| Compound | Space group | System | Functional | Remark | Result | observed |
|---|---|---|---|---|---|---|
| gamma-HFeO₂ | Cmcm | - | WC | not the ground state | N(E) within ~0.2 eV of EF 0.764 states/eV per atom; spin polarisation in the vicinity of the Fermi level -33.61 %; largest on-site spin moment 3.579 Bohr magnetons | HFeO2 (Pnma): ordered moment = 3.64 μB (for Fe, at 65 K, by neutron diffraction, on a powder) |
| Zr₂TiVSi₄ | Pmm2 | - | LAK | - | N(E) within ~0.2 eV of EF 0.450 states/eV per atom | - |
| PtNi₃Si₂ | P3̄m1 | - | GGA-PBEsol | - | N(E) within ~0.2 eV of EF 0.554 states/eV per atom | - |
| PtTa₄C₄Sn | P3m1 | external pressure of 4.5 GPa | GGA-PBEsol | - | N(E) within ~0.2 eV of EF 0.573 states/eV per atom | - |
| D022 Mn₃Ga | I4/mmm | +3% [100] uniaxial strain | revTPSS | - | N(E) within ~0.2 eV of EF 0.727 states/eV per atom; mean carrier speed at the Fermi energy 3.094 10⁵ m/s; spin polarisation in the vicinity of the Fermi level -50.40 %; largest on-site spin moment 2.792 Bohr magnetons | unstrained Mn3Ga (I4/mmm): ordered moment = 3 μB (powder, for Mn, neutron diffraction) |
| TiMoS₄ | P6̄m2 | fixed ZrMoS₄ cell | revTPSS | doubtful | N(E) within ~0.2 eV of EF 0.233 states/eV per atom | - |
| Ti₆SiSb | P6̄m2 | external pressure of 7.5 GPa | GGA-PBEsol | - | N(E) within ~0.2 eV of EF 1.057 states/eV per atom | - |
| Heusler MnNi₂Sb | - | - | GGA-PBEsol | - | N(E) within ~0.2 eV of EF 0.545 states/eV per atom; mean carrier speed at the Fermi energy 4.568 10⁵ m/s; spin polarisation in the vicinity of the Fermi level -9.41 %; elastic stiffness coefficient c11 161.1 GPa; elastic stiffness coefficient c12 161.9 GPa; elastic stiffness coefficient c44 83.36 GPa | - |
| Hf₂PtCu | P4/mmm | - | GGA-PBE | doubtful | N(E) within ~0.2 eV of EF 0.769 states/eV per atom | - |
| bcc elemental iron | Im3̄m | -3.6% [001] uniaxial strain | GGA-PBEsol | - | N(E) within ~0.2 eV of EF 0.960 states/eV per atom; mean carrier speed at the Fermi energy 4.119 10⁵ m/s; spin polarisation in the vicinity of the Fermi level 43.20 %; largest on-site spin moment 2.071 Bohr magnetons; energy difference ΔE with respect to the unstrained lattice 10.37 meV per atom; longitudinal stress in uniaxial tension (+) or compression (−) -8.483 GPa | unstrained Fe (Im-3m): ordered moment = 2.2 μB (for Fe, polarized neutron diffraction) |
| Si₃GeSn₂ | Imm2 | +3% [010] uniaxial strain | r2SCAN+rVV10 | - | N(E) within ~0.2 eV of EF 0.101 states/eV per atom | - |
| Zr₄WSi₅ | R3̄m | - | r2SCAN+SOC | doubtful | N(E) within ~0.2 eV of EF 0.282 states/eV per atom | - |
| TiTaAl₂ | P4/mmm | - | GGA-PBE | - | N(E) within ~0.2 eV of EF 0.652 states/eV per atom; Drude plasma energy ħω_p averaged over directions 5.078 eV; in-plane Drude plasma frequency 5.046 eV; unscreened plasma frequency along c 5.142 eV; direction-averaged ρλ 10.17 10⁻¹⁶ Ω m²; ρ0λ within the basal plane 9.847 10⁻¹⁶ Ω m² | - |
| ZrMoS₄ | P6̄m2 | fixed TiMoS₄ cell | r²SCAN | doubtful | N(E) within ~0.2 eV of EF 0.123 states/eV per atom | - |
| TiNbAlC | P-6m2 | +0.8% biaxial strain in the (0001) plane | GGA-PBEsol | - | N(E) within ~0.2 eV of EF 0.354 states/eV per atom; energy difference ΔE with respect to the unstrained lattice 1.854 meV per atom; ⟨σ∥⟩ (tension positive) 2.843 GPa | - |
| 1T-titanium(IV) selenide | - | - | r2SCAN+rVV10 | - | N(E) within ~0.2 eV of EF 0.198 states/eV per atom; mean carrier speed at the Fermi energy 3.428 10⁵ m/s | - |
| Sn₂GeGa₅ | P3m1 | - | BLYP | - | N(E) within ~0.2 eV of EF 0.446 states/eV per atom | - |
| AlBSb₂ | R3m | - | r2SCAN+D3(BJ) | - | N(E) within ~0.2 eV of EF 0.020 states/eV per atom | - |
| NbMo₃ | Cmmm | -2% [010] uniaxial strain | r²SCAN | - | N(E) within ~0.2 eV of EF 0.483 states/eV per atom; mean carrier speed at the Fermi energy 7.372 10⁵ m/s; energy difference ΔE with respect to the unstrained lattice 5.676 meV per atom; longitudinal stress in uniaxial tension (+) or compression (−) -5.640 GPa | - |
| ThCr2Si2-type BaRu₂As₂ | - | - | GGA-PBEsol | - | N(E) within ~0.2 eV of EF 0.351 states/eV per atom; Drude plasma energy ħω_p averaged over directions 3.008 eV; in-plane Drude plasma frequency 3.201 eV; unscreened plasma frequency along c 2.578 eV; direction-averaged ρλ 26.17 10⁻¹⁶ Ω m²; ρ0λ within the basal plane 24.09 10⁻¹⁶ Ω m² | - |
| TaTiC₂ | R3̄m | fixed WTiC₂ cell | GGA-PBEsol | - | N(E) within ~0.2 eV of EF 0.290 states/eV per atom; mean carrier speed at the Fermi energy 6.861 10⁵ m/s | - |
| MoTaS2Te2 | - | sheet | PBE+rVV10L | - | N(E) within ~0.2 eV of EF 0.638 states/eV per atom | - |
| Au₆CSi₂ | P6̄2m | external pressure of 12 GPa | PBE+D3 | - | N(E) within ~0.2 eV of EF 0.402 states/eV per atom | - |
| ZrSiTe | P4/nmm | - | PBE+D3(BJ) | doubtful | N(E) within ~0.2 eV of EF 0.101 states/eV per atom | - |